Simulation summary

Q: What does PET-OMat-S (machine-learned potential) give for Ga$_2$Al$_2$PSbAs$_2$ (Fmm2, No. 42)?
A: The longitudinal wave velocity of the polycrystalline aggregate is 5.146 km s⁻¹, the shear sound speed (polycrystalline) is 2.992 km s⁻¹ and the elastic Debye temperature θ$_D$ is 341.0 K.

Task: estimate the DFT (r2SCAN) result for cadmium tin sulfide (CdSn$_4$S$_5$) (R$\bar{3}$m, No. 166) (remark: doubtful: differences from other cells or methods may come from unequal k-meshes, smearings or other settings).
Answer: softest optical mode frequency at q = 0 (negative if unstable) -36.91 cm⁻¹

Q: What does PET-OMat-S+D3(BJ) (machine-learned potential) give for InGaSbP (Cm)?
A: The mean atomic volume is 27 Å³/atom.

Task: estimate the PBEsol+DMFT result for YNbN2 (P63/mmc).
Answer: highest long-lived on-site d-electron moment in the paramagnetic (PM) phase 0.036 μB and largest instantaneous d-shell magnetic moment 1.581 μB

Task: estimate the hybrid DFT (HSE06) result for the Ta-Au-Zn compound TaAu$_3$Zn$_2$ (P4/mmm, No. 123) (at the lattice parameters of TaCu$_3$Zn$_2$).
Answer: computed energy band gap 0.0 eV

Task: estimate the LDA (VWN) result for Ba$_2$ZnTe$_2$F$_2$ (P$\bar{4}$m2, No. 115).
Answer: computed minimum direct band gap 1.367 eV

Task: estimate the DFT (r2SCAN) result for magnesium cadmium telluride (MgCd$_3$Te$_4$) (Pmm2, No. 25) (remark: without LO-TO splitting).
Answer: top zone-centre optical mode 252 cm⁻¹

Task: estimate the mBEEF result for the Cd-La-Ag compound CdLaAg$_2$ (R$\bar{3}$m, No. 166).
Answer: E$_f$ -0.3 eV atom⁻¹

Task: estimate the hybrid DFT (HSE06) result for the Ti-Cu compound Ti$_3$Cu (Pm$\bar{3}$n, No. 223).
Answer: mean atomic volume 15 Å³/atom
In experiments on Ti3Cu (P4/mmm), the volume is 15.53 Å³/atom (diffraction).

Q: What does DFT (r2SCAN) give for hcp nickel?
A: The mean atomic volume is 11 Å³/atom.
Measurements on Ni (Fm-3m) find a volume of 10.94 Å³/atom (diffraction).

Q: What does hybrid DFT (HSE06) give for strontium scandium bismuth oxide (Sr$_2$ScBiO$_6$) (R$\bar{3}$, No. 148) (at the lattice parameters of Ba$_2$ScBiO$_6$)?
A: The computed minimum direct band gap is 3.521 eV.

Q: What does hybrid DFT (HSE06) give for Fe4AsP (Imma) (remark: not the ground state; doubtful: the cell isn't fully relaxed)?
A: The density of states within about 0.4 eV of the Fermi energy is 0.349 states/eV per atom, the spin polarization P close to the Fermi level is -28.89 % and the maximum site-projected spin moment is 3.424 μB.

Q: What does DFT (PBEsol) give for tungsten indium oxide (WInO$_4$) (P2$_1$/c, No. 14) (uniaxially strained by -2.4% along [100])?
A: The softest optical mode frequency at q = 0 (negative if unstable) is 82.43 cm⁻¹.

Task: estimate the hybrid DFT (HSE06) result for potassium barium bismuth antimonide (K$_2$Ba$_2$BiSb) (P$\bar{4}$m2, No. 115) (2:2 superlattice).
Answer: computed energy band gap 1.4 eV

Task: estimate the hybrid DFT (HSE06) result for zirconium niobium carbide (ZrNb$_5$C$_6$) (P4/mmm, No. 123) (remark: doubtful: it includes the strain energy of another functional's geometry).
Answer: E$_f$ -0.7 eV atom⁻¹

Q: What does HSE12 give for the Sr-Ca-Au-Cu compound SrCaAuCu (Amm2, No. 38)?
A: The computed energy band gap is 0.0 eV.